Simulation summary

Ti2NbVO8 (space group P2/m), +1.5% biaxial strain in the (001) plane by AM05 -> magnetization M 0.2 μB/atom
NiLi2CuO4 (space group #10) by r²SCAN -> computed E_gap 0.0 eV
FeRh2Al3 (space group P4/mmm), +5.4% shear strain between [100] and [001] by r²SCAN -> computed E_gap 0.0 eV
SrWNiAs2 (space group #119) by PBEsol+DMFT -> largest long-lived d-shell local moment in the paramagnetic state 0.053 Bohr magnetons, maximum short-time (τ = 0) d-shell moment 0.978 Bohr magnetons, ratio of the quasiparticle effective mass to the band mass 1.058
SrIn2SnO6 (space group R-3) by DSH -> computed Eg (direct) 5.360 eV
Sc3CoPt2 (space group #123), +0.75% biaxial strain in the (001) plane by DFT-LDA (remark: doubtful) -> magnetization M 0.0 μB/atom
ScPb2TaO6 (space group #14) by GGA-PBEsol (remark: without LO-TO splitting) -> highest optical phonon frequency at Γ 798 cm-1 [experiment: ScPb2TaO6 (Fm-3m): highest zone-centre phonon = 823 cm⁻¹ (single crystal, Raman scattering)]
Nb2Ag (space group #65) by GGA-PBEsol -> theoretical density 9.448 g cm⁻³, average nearest-neighbor distance 2.739 Å, a 4.388 Å, lattice parameter b 10.37 Å, c-axis lattice parameter 4.537 Å, Nb-site bond length averaged over the 12 nearest neighbours 2.933 Å
Nb3WFe2 (space group #123) by MACE-MPA-0 (machine-learned potential) -> stiffness matrix element C44 49.47 GPa, Voigt-Reuss-Hill Poisson ratio ν_VRH 0.357, isotropic aggregate VP 5.408 km s⁻¹, shear sound speed (polycrystalline) 2.552 km s⁻¹, θD^el 342.8 K
ordered LaInSe0.5S2.5 (space group #8), on the lattice of Y2In2SeS5 by B1WC -> computed E_gap 1.7 eV
C5N4 (space group #161), +2% biaxial strain in the (11-20) plane by HSE12 -> computed E_gap 8.2 eV
In2Si2O7 (space group #11) by PET-OMat-S (machine-learned potential) -> volume per atom 12 Å³ per atom [experiment: In2Si2O7 (C2/m): volume = 11.89 Å³/atom (300 K, diffraction)]
Ti3NbRu3Co (space group #99) by r²SCAN -> ΔHf -0.6 eV/atom
WSTe (space group #156) by r2SCAN+rVV10 -> computed E_gap 0.0 eV
ordered Sc2Rh4ZnAl0.5Ga0.5 (space group #139) by r²SCAN -> volume per atom 15 Å³ per atom
WAlO4 (space group #71), at 10 GPa by MS-B86bl -> computed E_gap 0.0 eV